Computed values

r2SCAN gives GaCu₂Ti₃ (space group Fd-3m, no. 227) a cell volume per atom of 14.9 Å^3/atom.
r2SCAN+rVV10 gives NbAg₃Te₄ (space group P-43m, no. 215) a cell volume per atom of 31.9 Å^3/atom.
r2SCAN predicts that Cu₂ThAs₂ (space group P-3m1, no. 164) has a cell volume per atom of 19.8 Å^3/atom.
r2SCAN+U predicts that hollandite TiO2 (space group I4/m) has a cell volume per atom of 12.9 Å^3/atom. Experiment gives TiO2 (P42/mnm) a volume of 10.41 Å³/atom (diffraction).
r2SCAN+rVV10 gives GeAsSe (space group Pnna, no. 52) a cell volume per atom of 25.7 Å^3/atom. In experiments on it, the volume is 24.94 Å³/atom (diffraction).
r2SCAN gives Ru₆Nb₇B₈ (space group P6/m, no. 175) a cell volume per atom of 11.7 Å^3/atom.
r2SCAN gives Co2BeZn (space group P4/mmm) a cell volume per atom of 10.6 Å^3/atom.
r2SCAN gives Os2GaAl3 (space group C2) a cell volume per atom of 13.9 Å^3/atom.